First-principles data

V3CrMn (Cmcm), (001) surface, 8.1 Å film / r2SCAN / surface energy γ: 3.2 J/m²
NiCu5 (C2/m) / MEAM (force field) / atomic volume: 12 Å³ per atom
CdSbO2Cl (P21/m), (010) surface, 10.0 Å film / PBEsol / CBM depth below vacuum: 3.3 eV
TiTaSi (titanium tantalum silicide) (No. 157), As dopant on a Si site (6-fold site), 1/9 substitution / LDA (remark: doubtful: it includes the strain energy of another functional's geometry) / substitution energy E<sub>sub</sub>: 0.1 eV
Fe<sub>3</sub>As (iron arsenide) (No. 194), (0001) surface, film 4.2 angstroms in thickness / HSE06 / calculated band gap E<sub>g</sub>: 0.0 eV
Al<sub>7</sub>P<sub>2</sub>As<sub>3</sub>Sb<sub>2</sub> (No. 160), neutral As-site vacancy (site 3 of 3), supercell size: 56 atoms, reference: pure elements / PBEsol / E<sub>f</sub>: 3.7 eV
Sr<sub>2</sub>OPo (No. 129), neutral O-site vacancy, supercell size: 32 atoms, reference: pure elements / optB86b-vdW (remark: doubtful: it includes the strain energy of another functional's geometry) / E<sub>f</sub>: 6.4 eV
Ga3SeS2 (Cm), sheet, 2 layers / rVV10 (remark: doubtful) / IP: 5.6 eV
H2MnPO5 (C2/c) / PBEsol (remark: not the ground state) / largest atomic spin magnetic moment: 3.318 μB
vacancy-ordered double perovskite Cs<sub>2</sub>TeBr<sub>6</sub> (No. 225) / SevenNet-0 (machine-learned potential) / atomic volume: 40 Å³ per atom; vs lab value: volume 35.85 Å³/atom (diffraction)
ZrCuGe (zirconium copper germanide) (No. 129) / r2SCAN / electronic density of states near the Fermi level (within about 0.4 eV): 0.372 states/eV per atom
In<sub>2</sub>Ga<sub>6</sub>As<sub>6</sub>BiP (No. 6) / PET-OMat-S (machine-learned potential) / B<sub>0</sub>: 52 GPa
Au-Ag-Zn compound Au<sub>2</sub>AgZn (No. 123) / WC / electronic density of states near the Fermi level (within about 0.2 eV): 0.265 states/eV per atom / average Fermi velocity: 10.86 10⁵ m/s
SrYPt<sub>2</sub>P<sub>2</sub> (strontium yttrium platinum phosphide) (No. 164) / PET-OMAD-S (machine-learned potential) / B<sub>0</sub>: 101 GPa
Nb<sub>2</sub>O<sub>5</sub> (niobium oxide) (No. 12) / PBEsol+SOC / calculated widest gap in the density of states around E<sub>F</sub>: 2.593 eV / calculated occupied-unoccupied gap: 2.593 eV; vs lab value: Nb2O5 (phase not stated): band gap 3.49 eV (approximate)
TlNaKPO<sub>4</sub> (No. 82) / SevenNet-l3i5 (machine-learned potential) / atomic volume: 17 Å³ per atom